Calculated properties

As measured, LiO2 (Pnnm) has a volume of 9.61 Å³/atom (diffraction).
Q: What does r2SCANh give for orthorhombic LiO2?
A: The volume is 9.0 Å³ per atom.

Q: What does r²SCAN give for V4Mn5Co intermetallic (P2/m, monoclinic)?
A: The volume is 12.6 Å³ per atom.

In experiments on Ni2SbTe2 (P63/mmc), the volume is 20.75 Å³/atom (diffraction).
Task: estimate the r2SCAN+rVV10 result for Ni2SbTe2 (P63/mmc).
Answer: volume 20.9 Å³ per atom

Q: What does r2SCAN+rVV10 give for strontium beryllium antimonide (Sr2BeSb2) (Ibam, orthorhombic)?
A: The volume is 29.8 Å³ per atom.